β-mercury sulfide / SG4 / atomic volume: 25.5 Å3/atom [experiment: volume = 25.05 Å³/atom (diffraction)]
YScAu2Cd2 (P4/mmm), 1 + 1 superlattice / r2SCAN / calculated band gap: 0.00 eV
chalcopyrite magnesium germanium arsenide / LC-ωPBE / calculated band gap: 5.84 eV
orthorhombic Au4AgIn (Cmmm) / LDA / density of electronic states g(E) within roughly 0.4 eV on either side of the Fermi level: 0.301 states/eV per atom
hexagonal CaHgGe (P6_3/mmc) / PET-MAD-S 1.6 (machine-learned potential) / heat of formation: -0.50 eV per atom
rhombohedral Cu5Sn (R32) / PBEsol / density of electronic states g(E) within roughly 0.4 eV on either side of the Fermi level: 0.291 states/eV per atom
tetragonal CuHg2BSe2S2 (P-4), superlattice with 2/2 periodicity / HSE06 / threshold energy for strong absorption (10 per micrometer): 1.999 eV / reflectance R at λ = 589 nm: 31.40 % / RI at 589 nm: 3.452 / imaginary part of the refractive index at 589 nm: 0.553 / RI at 193 nm: 2.251 / imaginary part of the refractive index at 193 nm: 1.632
VRh3 (Pm-3m) / r2SCAN+rVV10 / density of electronic states g(E) within roughly 0.4 eV on either side of the Fermi level: 0.677 states/eV per atom